First-principles data

Formula	Space group	System	Functional	Remark	Result	experiment
orthorhombic LiInSnO<sub>4</sub>	No. 26	-	MACE-MPA-0 (machine-learned potential)	-	formation enthalpy -1.7 eV/atom	-
CoTiO2Br2	-	sheet, +2% uniaxial strain in its plane, at right angles to a shortest lattice vector	PBEsol	doubtful	E<sub>vac</sub> − E<sub>F</sub> 5.7 eV	-
α-GeTe	-	+1.6% biaxial strain in (11-20), no Poisson relaxation	CHGNet 0.3.0 (machine-learned potential)	-	lowest optical phonon frequency at Γ (imaginary shown as negative) 22.70 cm⁻¹	-
tetragonal Co<sub>4</sub>NiSi<sub>10</sub>	No. 139	-1% biaxial strain parallel to (110)	PET-OMat-S (machine-learned potential)	-	elastic strain energy 1.847 meV atom⁻¹; avg. in-plane stress (+ = tension) -2.231 GPa	-
ScInN2	R-3m	-3.6% biaxial strain in the (0001) plane, other dimensions held	LDA	-	elastic strain energy 54.52 meV atom⁻¹; avg. in-plane stress (+ = tension) -22.50 GPa	-
hexagonal Nb<sub>5</sub>C<sub>6</sub>	No. 193	-	PBEsol	-	formation enthalpy -0.1 eV/atom	-
rock-salt AlN	-	-	MACE-MPA-0 (machine-learned potential)	-	VRH shear modulus G 222.4 GPa; Young's modulus (Voigt–Reuss–Hill average) 514.1 GPa; elastic stiffness constant C<sub>11</sub> 445.2 GPa; elastic stiffness constant C<sub>12</sub> 150.6 GPa; elastic stiffness constant C<sub>44</sub> 293.2 GPa; Hill-averaged Poisson ratio 0.156	AlN (P63mc): shear modulus = 127 GPa (ceramic, hot pressed, 1% porosity), Young's modulus = 330 GPa (substrate ceramic), Poisson's ratio = 0.24 (ceramic)
rhombohedral YAlO<sub>3</sub>	No. 148	-	SevenNet-0 (machine-learned potential)	-	elastic stiffness constant C<sub>44</sub> 71.91 GPa; Hill-averaged Poisson ratio 0.324; speed of sound (longitudinal, polycrystalline) 7.340 km s⁻¹; transverse elastic wave velocity in the polycrystal 3.747 km s⁻¹; Debye temperature Θ<sub>D</sub> from the average sound velocity 552.2 K	YAlO3 (Pnma): longitudinal speed of sound = 8.13 km/s (at room temperature, from the elastic moduli and density); YAlO3 (perovskite structure, Pnma): transverse speed of sound = 4.57 km/s (polycrystal)
hexagonal Ge<sub>3</sub>Si	No. 187	ε_[0001] = +1.5%, uniaxial	HSEsol	-	theoretical smallest valence-to-conduction band gap at the same k-point 1.029 eV	-
orthorhombic NbVSi<sub>2</sub>	No. 65	-	PET-OMat-S (machine-learned potential)	without LO-TO splitting	top zone-centre optical mode 399 cm⁻¹	-
tetragonal Pb<sub>3</sub>HfTi<sub>2</sub>O<sub>9</sub>	No. 123	-	revPBE	-	theoretical bandgap 1.7 eV	-
orthorhombic CoNiSi<sub>2</sub>	No. 25	-	PBE	-	D(E) averaged from about 0.2 eV below to about 0.2 eV above E<sub>F</sub> 0.370 states/eV per atom; mean Fermi velocity ⟨v<sub>F</sub>⟩ 3.928 10⁵ m/s; spin polarisation in the vicinity of the Fermi level -30.11 %; maximum local spin moment 0.351 μ_B	-
wurtzite BeTe	No. 186	-	PBEsol	-	theoretical bandgap 2.1 eV	BeTe (F-43m): band gap = 2.8 eV (indirect)
cubic TlSrLaWO<sub>6</sub>	No. 216	same cell size and shape as KSrLaWO<sub>6</sub>	PBE	-	theoretical bandgap 2.3 eV	-
monoclinic ScNi<sub>6</sub>C<sub>2</sub>Te<sub>2</sub>	No. 6	-	PBEsol	-	cell length a 6.442 Å; cell length b 3.600 Å; unit-cell parameter c 7.035 Å; mass density 7.143 g/cm3; average nearest-neighbor distance ⟨d<sub>NN</sub>⟩ 2.019 Å; β (conventional cell) 105.4 deg	-
monoclinic MgZnO<sub>2</sub>	No. 8	-1% biaxial strain parallel to (010)	LDA	-	volume 12 Å3/atom	-